When Ga4Ru3 [C2/m, No. 12] (under -0.5% of biaxial strain in the (100) plane) is calculated with DFT (r2SCAN), the near-Fermi-level density of states (DOS, window half-width ≈ 0.4 eV) is 0.670 states/eV per atom.

We ran SevenNet-0 (machine-learned potential) on CuAgMg2As2 [P-4m2, No. 115] and found that its E_form is -0.30 eV atom⁻¹.

We ran HSE06@PBE on the (110) surface plane of Al2YN3 [Cmc21, No. 36] (15.0 Å film) and found that its conduction band minimum below the vacuum level is 1.40 eV.

When Bi3V6Sb [R3m, No. 160] is calculated with rev-vdW-DF2 (remark: doubtful: it includes the strain energy of another functional's geometry), the mixing energy relative to V3Sb2 and V3Bi2 in the R-3m structure is 13.06 meV/atom.

We ran DFT (PBE) on the (100) surface plane of Bi2MnCa [P4/nmm, No. 129] (6.8 Å film) (remark: not the ground state) and found that its total magnetic moment per atom is 0.62 Bohr magnetons per atom.

We ran r2SCAN+D3(BJ)-ATM on a sheet of TaWSe4 [C2/m] (1 layer) (remark: doubtful: it includes the strain energy of another functional's geometry) and found that its E_form is -0.69 eV atom⁻¹.

When Mg substituting for Ti in TiNbB2 [Amm2] (1 in 7) is calculated with DFT (r2SCAN), the a-axis length is 3.099 Å, the b lattice parameter is 3.302 Å, the lattice parameter c is 8.649 Å, the average distance from the dopant site to its 7 nearest neighbors is 2.471 Å and the relative change in volume per atom is 0.604 %.

When an ultrathin sheet of ordered Al0.5In0.5Te0.5Se0.5 is calculated with DFT (PBEsol) (remark: doubtful), the ionization energy is 5.18 eV.

When a Si atom occupying a Ga lattice site in FeGaO3 [R32, No. 155] (1 in 8) is calculated with DFT (PBE) (remark: not the ground state; doubtful), the ΔE_sub is -2.66 eV.

We ran DFT (r2SCAN) on a F atom occupying an O lattice site in magnesium oxide (6.25% F) and found that its a-axis length is 4.242 Å, its average distance from the dopant site to its 6 nearest neighbors is 2.211 Å and its relative change in volume per atom is 3.441 %.

When the (010) surface plane of ordered Cd0.5Zn0.5S0.5Se0.5 [Pmc21, No. 26] (21.1 Å film) is calculated with PBEsol+D3(BJ), the computed Eg^dir is 1.161 eV. As measured, Cd0.5Zn0.5S0.5Se0.5 (wurtzite, P63mc) has a band gap of 2.45 eV (film, 300 K, optical transmission).

We ran DFT-LDA on ordered W0.25Mo0.75Te0.5S1.5 [Pm, No. 6] (remark: doubtful: it includes the strain energy of another functional's geometry) and found that its mixing energy relative to WMo3Te8 and WMo3S8 in the Pmm2 structure is 21.71 meV/atom.